* Br1 Cl1 I2 K2 Mg1 in Immm, orthorhombic: r2SCAN meta-GGA calculated band gap 4.14 eV
* BaPbI in R-3m, +3% uniaxial strain along [11-20]: DFT-LDA calculated band gap 0.00 eV
* In2 Se2 Sn1 Te2 in R3m, rhombohedral: rVV10 calculated band gap 0.00 eV
* SrCu2O3 in Cmmm, at 10 GPa: vdW-DF-C09 calculated band gap 0.00 eV
* ordered BaSe0.25Te0.75 in Cmmm, orthorhombic, constrained to the Pb4SeTe3 lattice: GW (G₀W₀@r2SCAN) calculated band gap 1.81 eV
* O2 Pt1 in P-3m1, trigonal, constrained to the NiO2 lattice: DFT-LDA (remark: doubtful: it relaxed to a cell whose proportions differ from the given one's by over 8%) calculated band gap 1.39 eV; vs measured: O2 Pt1 (P-3m1): band gap = 1.3 eV (film, optical)
* CrB-type YGe in Cmcm, -1.6% biaxial strain in the (001) plane: DFT-LDA calculated band gap 0.00 eV; vs measured: unstrained YGe (Cmcm): band gap = 0 eV (metallic, no gap)
* defect chalcopyrite CdGa2Se4, constrained to the MnGa2Se4 lattice: HSE06 hybrid DFT calculated band gap 2.42 eV; vs measured: unstrained CdGa2Se4 (I-4): band gap = 2.43 eV (single crystal, photoelectric measurements)
* C4 Si3 Ti1 in Pmm2, orthorhombic: HSE06 hybrid DFT calculated band gap 2.17 eV
* Cd3 Pb1 S1 Se2 Te1 in Cm, monoclinic: DD-r2SCANH+SOC calculated band gap 2.15 eV
* Sc2 Se1 Te2 in R-3m, rhombohedral: HSE06 hybrid DFT calculated band gap 0.81 eV
* ordered PtS0.5Se0.5 in P-4m2, tetragonal, under uniaxial strain of -3% in the [110] direction, other dimensions fixed: r2SCANh calculated band gap 1.29 eV
* As1 P1 Pb1 Zn1 in R3m, rhombohedral, constrained to the ZnSnPAs lattice: HSE06 hybrid DFT calculated band gap 0.00 eV
* Pt1 Te2 in Fd-3m, cubic: HSE12 calculated band gap 0.45 eV; vs measured: Pt1 Te2 (1T monolayer, P-3m1): band gap = 0.51 eV (monolayer, film, scanning tunneling spectroscopy)
* Al6 As4 Ga1 N3 in R3m, rhombohedral: r2SCAN meta-GGA calculated band gap 0.00 eV
* Li3H2At in I4/mmm: HSE06 hybrid DFT calculated band gap 3.82 eV
* chalcopyrite CuGaSe2, (110) plane strained biaxially by +1.5%: DFT (PBEsol) (remark: doubtful: the gap is so narrow that the bands may be crossed or inverted) calculated band gap 0.08 eV; vs measured: unstrained CuGaSe2 (I-42d): band gap = 1.6 eV
* Sn2Pb2S3Se in Pmmm: DFT (PBEsol) calculated band gap 0.00 eV
* PbZrO3 in Ima2: optB88-vdW calculated band gap 1.97 eV
* Ag1 Al2 C2 Cl8 Cu1 O2 in P1, triclinic: rVV10 calculated band gap 3.40 eV
* ordered In0.25Ga0.25Al0.5N in I-42m, tetragonal, (001) plane strained biaxially by +1.2%: GW (G₀W₀@r2SCAN) calculated band gap 3.27 eV
* In1 Ni1 Pd1 in P4/nmm, tetragonal: r2SCAN-L calculated band gap 0.00 eV
* monoclinic AgCNS, pressure: 8 GPa: HSE06 hybrid DFT calculated band gap 2.73 eV; vs measured: AgCNS (C2/c): band gap = 3.4 eV (powder, nanostructure, diffuse reflectance)
* FrAuS in Cmcm: HSE06 hybrid DFT calculated band gap 2.61 eV
* ordered AlP0.5Sb0.5 in I-42d, tetragonal: LDA (VWN) calculated band gap 1.14 eV
* BaSr5SSe3Te2 in Cm, -0.8% uniaxial strain along [100]: HSE06 hybrid DFT calculated band gap 2.60 eV
* Co1 Cu1 Ti2 in Imm2, orthorhombic, constrained to the CoCuAl2 lattice: HSE06 hybrid DFT calculated band gap 0.00 eV
* tetragonal FeCo: HSE06 hybrid DFT calculated band gap 0.00 eV; vs measured: FeCo (phase not stated): band gap = 0 eV (metallic, no gap)
* MgTe in Fm-3m, +4.5% biaxial strain in the (111) plane: M06-SX calculated band gap 0.82 eV; vs measured: unstrained MgTe (phase not stated): band gap = 3.5 eV (approximate)
* LiAgPb2I6 in R3, at 2 GPa: HSE06 hybrid DFT calculated band gap 3.18 eV
* Ru3 Ti1 in P63/mmc, hexagonal: HSE06 hybrid DFT calculated band gap 0.00 eV
* SrGeSeO6 in P312: HSE06 hybrid DFT calculated band gap 4.77 eV